First-principles data

| Crystal | Symmetry | Functional | Remark | Formation energy per atom [eV/atom] | experiment |
|---|---|---|---|---|---|
| TiTaVC3 | No. 107 | DFT-PBEsol | - | -0.71 | - |
| LaAuGe | No. 186 | DFT-PBE | - | -0.90 | - |
| MgZn3O4 | No. 221 | r2SCAN+rVV10 | doubtful: it includes the strain energy of another functional's geometry | -1.99 | - |
| Rh2CuAl | No. 25 | DFT-PBEsol | - | -0.40 | - |
| L10 TiAl | - | DFT (LDA) | doubtful: it includes the strain energy of another functional's geometry | -0.44 | formation enthalpy = -72.7 kJ/mol |
| RbK3F4 | Pm-3m | DFT-PBEsol | - | -2.70 | - |
| MoWC2 | No. 164 | DFT-PBEsol | - | -0.06 | - |
| Ca2AsCl | R-3m | PBEsol+D3 | - | -1.89 | - |
| GaBPSb | No. 156 | DFT-PBE | - | -0.02 | - |
| Mg3InC | Pm-3m | PET-OMat-S (machine-learned potential) | - | 0.12 | - |
| Ta2Mo3 | No. 166 | PET-OMat-S (machine-learned potential) | - | -0.16 | - |
| RuIrGeTi | No. 99 | DFT-PBEsol | - | -0.51 | - |
| CaAl2Ge2 | No. 164 | optB88-vdW | - | -0.49 | - |
| CaCuSb | No. 194 | DFT (LDA) | - | -0.69 | - |
| TiWAl6 | P4/mmm | SevenNet-l3i5 (machine-learned potential) | - | -0.32 | - |
| MgPbSnSe3 | No. 156 | DFT (LDA) | doubtful: it includes the strain energy of another functional's geometry | -0.70 | - |